compound & space group & case & method & remark & highest phonon wavenumber at q = 0 (without LO–TO splitting) [cm-1] & experiment \\
\hline
ScGaAl2O6 & R3 & - & SevenNet-l3i5 (machine-learned potential) & without LO-TO splitting & 682 & - \\
hexagonal close-packed titanium & - & ε_[0001] = +0.75%, uniaxial & EAM (force field) & without LO-TO splitting & 310 & - \\
ScGaSb2 & P3m1 & - & PET-OMAD-S+D3(BJ) (machine-learned potential) & without LO-TO splitting & 272 & - \\
Mg2Ge3O8 & P63mc & - & rigid-ion Morse (force field) & without LO-TO splitting & 915 & - \\
2H-tin(IV) sulfide & P-3m1 & ε_[11-20] = -1%, uniaxial & PBE+D3(BJ) & without LO-TO splitting & 334 & unstrained SnS2 (P-3m1): highest zone-centre phonon 339 cm⁻¹ (single crystal, room-temperature far-infrared reflectivity) \\
Ga$_{2}$CO & P-6m2 & - & PBEsol & without LO-TO splitting & 517 & - \\
ordered SrZr$_{0.5}$Ti$_{0.5}$O$_{3}$ & I4/m & - & PBE & without LO-TO splitting & 782 & - \\
CsCl-type RuTi & - & ε$_{biax}$ = +1.6% in the (110) plane, all other strains zero & r2SCAN & without LO-TO splitting & 215 & - \\